Simulation summary

KCaIBr2 (Cmcm, #63) / r²SCAN / electronic permittivity by r2SCAN 3.10
Na3AlF6 (R-3, #148) / r2SCAN+rVV10 (remark: without LO-TO splitting) / highest zone-center phonon 598 cm⁻¹; vs lab value: Na3AlF6 (P21/c): highest zone-centre phonon 608 cm⁻¹ (powder, 295 K, ATR infrared)
SrAgI (P-3m1, #164) / r2SCAN+rVV10 / least plasma energy over polarisations 0.88 eV / share of sunlight that a flat surface absorbs 65 % / plasmonic quality −ε1/ε2 at 1550 nm 0.35 / reflectance at 1550 nm 45 % / contrast of the reflectance between polarisations at 1550 nm 44 points
Mo2Be (I4/mcm, #140) / r²SCAN / magnetic moment 0.00 μB per atom
SrZnSn2O6 (C2/m) / HSE06 / formation energy -1.90 eV per atom
Sb12B2O21 (P1, #1) / r²SCAN / magnetic moment 0.00 μB per atom
Rb2SiF6 (Fm-3m, #225) / r2SCAN+rVV10 / static dielectric constant 4.4
Zn3Be2Te5 (C2, #5) / HSE06 / calculated band gap 2.80 eV; vs lab value: Zn3Be2Te5 (alloy, F-43m): smallest direct gap 2.97 eV (film, doped, 295 K, optical absorption edge)
HfBCl (R3m, #160) / r2SCAN+rVV10 / formation energy -1.50 eV per atom
LuOI (P4/nmm, #129) / r2SCAN+D4 (remark: without LO-TO splitting) / highest zone-center phonon 546 cm⁻¹
B6Bi (Pm-3m, #221) / r²SCAN / highest vibration at Γ, without the longitudinal shift 1218 cm⁻¹ / lowest optical vibration 66 cm⁻¹ / root-mean-square frequency of the vibrations 636 cm⁻¹
Si2ClF3 (Cm, #8) / the Bethe-Salpeter equation (on r2SCAN's bands) / binding energy of the lowest singlet exciton by the Bethe-Salpeter equation 1.448 eV / height of the first bright exciton above the lowest singlet 0.000 meV / total oscillator strength of the first bright exciton 3.64 per nm³ / height of the lowest singlet exciton above the lowest triplet 326.4 meV
NaBaAgZn (R3m, #160) / r²SCAN / density 4.56 g/cm³ / energy above competing phases 108 meV/atom / cohesive energy 1.96 eV/atom / states at Fermi level 0.53 per eV per atom
BeGa2O4 (P21/m) / r²SCAN / formation energy -2.29 eV per atom
Ba2MgMoN4 (P3_121, #152) / PBEsol / magnetic moment 0.00 μB per atom
Li3BiBrCl5 (P1, #1) / PBEsol / volume 22.6 Å³ per atom
YNiGe2 (Immm, #71) / r²SCAN / formation energy -0.73 eV per atom
CaZn4Al8 (I4/mmm, #139) / PBE / magnetic moment 0.00 μB per atom
CaMgPd2 (P4/mmm, #123) / PBEsol / phonon-limited resistivity at 300 K 6.4 μΩ cm
V5Te4 (C2/m, #12), wavelength: 633, thickness: 10 / r²SCAN / mean ε2 of the transitions between bands from 800 to 2500 nm 8.7
ThPaPt2 (P2_1/c, #14) / r²SCAN / density 15.08 g/cm³ / energy above competing phases 40 meV/atom / cohesive energy 7.02 eV/atom / states at Fermi level 1.11 per eV per atom
TiOBr2 (Imm2, #44) / r2SCAN+rVV10 / calculated band gap 1.68 eV
SrHf(BO3)2 (R-3) / r²SCAN / volume 12.1 Å³ per atom
CaSc2O4 (Pnma) / r²SCAN / density-of-states mass of the electrons 1.13 mₑ / electron mass in the lightest direction 0.65 mₑ / electron mass in the heaviest direction 1.97 mₑ / electrons' distance to the next band at their edge 0.51 eV / density-of-states mass of the holes 2.79 mₑ / hole mass in the lightest direction 1.44 mₑ